Calculated properties

When orthorhombic lanthanum dititanate (Cmc2₁, No. 36) (biaxial ε∥ = +1%, (001) plane) is calculated with PET-MAD-S 1.6 (machine-learned potential), the cell volume per atom is 12.8 Å3/atom. As measured, unstrained La2Ti2O7 (P21) has a volume of 12.65 Å³/atom (diffraction).

When HfTi3O8 (Cm) (-1% biaxial strain in the (100) plane) is calculated with GFN1-xTB (tight binding), the cell volume per atom is 11.2 Å3/atom.

We ran GFN1-xTB (tight binding) on orthorhombic NbWMo₂Se₈ (Pmm2, No. 25) (biaxial ε∥ = +0.8%, (010) plane) and found that its cell volume per atom is 19.2 Å3/atom.

When ZrAg (R-3m) is calculated with TPSS (remark: doubtful: it includes the strain energy of another functional's geometry), the total-energy difference E − E_P4/nmm is 234.1 meV/atom.